Calculated properties

According to SevenNet-l3i5 (machine-learned potential), Cs2LiBiCl6 (#225) (at 4 GPa) has a volume of 27.0 Å³ per atom.
According to r2SCAN, Zr2CSi (#26) has a volume of 14.7 Å³ per atom.
According to PBE, In2B2N3P (#8) has an E_f of 0.07 eV per atom.
At the LDA level, HgZn2PBi (#99) shows a C11 of 74.42 GPa, a C12 of 23.02 GPa, a C13 of 29.59 GPa, a C33 of 42.39 GPa and a C44 of -35.71 GPa.
At the TPSS level, fluorite CdF2 (Fm-3m) shows a calculated direct gap Eg,dir of 3.963 eV. Measurements on CdF2 (Fm-3m) find a smallest direct gap of 8.7 eV.
At the PET-OMAD-S (machine-learned potential) level, Bi-I shows a polycrystalline shear modulus in the Voigt-Reuss-Hill approximation of 14.36 GPa, a Young's modulus (Voigt–Reuss–Hill average) of 37.78 GPa, a C11 of 61.76 GPa, a C12 of 24.39 GPa, a C13 of 25.72 GPa and a C33 of 39.53 GPa. As measured, Bi (R-3m) has a shear modulus of 12.4 GPa (rhombohedral), a Young's modulus of 31.7 GPa (298 K), a C11 of 63.7 GPa (single crystal, 295 K), a C12 of 24.52 GPa (290 K, ultrasonic pulse echo overlap), a C13 of 24.7 GPa (trigonal, single crystal, 298 K, adiabatic) and a C33 of 38.2 GPa (single crystal, 298 K, adiabatic).
At the LDA level, Na2SO4-V (+2% uniaxial strain along [100]) shows a volume of 12.0 Å³ per atom. In the lab, unstrained Na2SO4 (Fddd) shows a volume of 12.67 Å³/atom (diffraction).
At the PBE level, alpha-Fe shows a net spin moment of 2.10 Bohr magnetons per atom. In the lab, Fe (Im-3m) shows a saturation moment per atom of 2.22 μB (ground state).